- SrHfO$_{3}$ (space group Cmcm, #63), +2% axial strain in the [100] direction: PET-OMAD-S (machine-learned potential) average volume per atom 21 Å^3/atom
- AlGaS$_{2}$ (space group Cm, #8): rVV10 average volume per atom 22 Å^3/atom
- Sr$_{2}$Ni$_{3}$O$_{5}$ (space group Cmmm, #65): DFT (PBEsol) (remark: doubtful) average volume per atom 13 Å^3/atom
- Sr$_{6}$Ca$_{6}$SnSi$_{5}$ (space group P$\bar{6}$, #174), +0.75% biaxial strain parallel to (0001): DFT (PBEsol) average volume per atom 30 Å^3/atom
- Ga$_{5}$AlN$_{4}$Sb$_{2}$ (space group P3m1, #156): PET-OMAD-S (machine-learned potential) average volume per atom 16 Å^3/atom
- HgCdSTe (space group R3m, #160), +1% biaxial strain parallel to (0001): DFT (PBEsol) average volume per atom 30 Å^3/atom
- V2CS (space group P63/mmc): MS-PBEl average volume per atom 11 Å^3/atom
- CS$_{2}$ (space group Cmce, #64), -2.4% biaxial strain parallel to (001): PET-OMat-S+D3(BJ) (machine-learned potential) average volume per atom 25 Å^3/atom
- VFe2Pt2 (space group C2/m): PET-OMat-S (machine-learned potential) average volume per atom 14 Å^3/atom
- C4Cl3CoO4Ge (space group R3): rVV10 average volume per atom 19 Å^3/atom
- IrSb (space group Fm-3m): PET-MAD-S 1.6 (machine-learned potential) average volume per atom 20 Å^3/atom
- Cu$_{3}$Pt$_{2}$Ni (space group P3m1, #156): SevenNet-l3i5 (machine-learned potential) average volume per atom 13 Å^3/atom
- La$_{6}$MoO$_{12}$ (space group R$\bar{3}$, #148): PET-OMat-S (machine-learned potential) average volume per atom 16 Å^3/atom
- Ba$_{2}$MnNiAs$_{2}$N (space group P1, #1), parallel spins: DFT (r2SCAN) (remark: doubtful) average volume per atom 22 Å^3/atom
- In$_{2}$S$_{3}$ (space group R$\bar{3}$m, #166): r2SCAN+D3(BJ) average volume per atom 24 Å^3/atom; vs lab value: In2S3 (R-3c): volume 21.83 Å³/atom (diffraction)
- Cd$_{5}$S$_{4}$Se (space group I4/m, #87), -2% axial strain in the [001] direction: vdW-DF-C09 average volume per atom 20 Å^3/atom
- chalcopyrite CuGaTe$_{2}$: DFT (PBEsol) average volume per atom 27 Å^3/atom
- WSnS$_{4}$ (space group Cm, #8): r2SCAN+rVV10 average volume per atom 21 Å^3/atom
- CeNi (space group Pm$\bar{3}$m, #221): HSEsol+SOC average volume per atom 19 Å^3/atom
- CaCd$_{2}$P$_{2}$ (space group P$\bar{3}$m1, #164), -1% biaxial strain parallel to (0001): DFT (LDA) average volume per atom 21 Å^3/atom; vs lab value: unstrained CaCd2P2 (P-3m1): volume 22.28 Å³/atom (diffraction)
- LiO$_{2}$ (space group Pnnm, #58): hybrid DFT (HSE06) average volume per atom 8 Å^3/atom; vs lab value: volume 9.61 Å³/atom (diffraction)
- AgSc$_{2}$AsSe$_{2}$ (space group I$\bar{4}$m2, #119): DFT (PBEsol) average volume per atom 27 Å^3/atom
- VSiO2 (space group R-3m): hybrid DFT (HSE06) average volume per atom 9 Å^3/atom
- MAX-phase Ti$_{2}$GaN, +0.8% axial strain in the [1$\bar{1}$00] direction: DFT (PBEsol) average volume per atom 13 Å^3/atom
- VCoGe (space group P6$_{3}$mc, #186): DFT (PBEsol) average volume per atom 13 Å^3/atom
- ZrTaSe$_{2}$Te$_{2}$ (space group P$\bar{3}$m1, #164), external pressure of 0.5 GPa: r2SCAN+rVV10+SOC average volume per atom 26 Å^3/atom
- GeC (space group P3m1, #156): DFT (r2SCAN) (remark: doubtful: the cell isn't fully relaxed) average volume per atom 12 Å^3/atom
- Al$_{5}$P$_{2}$AsSb$_{2}$ (space group Imm2, #44), external pressure of 6 GPa: DFT (PBEsol) average volume per atom 22 Å^3/atom
- Mn3AuN (space group P-4m2), -3% biaxial strain in the (110) plane: MACE-MPA-0 (machine-learned potential) (remark: doubtful) average volume per atom 12 Å^3/atom
- NaMoIn$_{2}$F$_{6}$ (space group P4/mmm, #123), P4/mmm chemical order, 67% hetero-pairs: hybrid DFT (HSE06) average volume per atom 17 Å^3/atom
- Sc$_{2}$ZrTiCo$_{4}$ (space group P4/mmm, #123), +1.2% biaxial strain parallel to (100): r2SCAN+rVV10 (remark: doubtful) average volume per atom 15 Å^3/atom
- Pd$_{2}$NiSi$_{4}$ (space group C2/m, #12), -1.6% axial strain in the [100] direction: hybrid DFT (HSE06) average volume per atom 15 Å^3/atom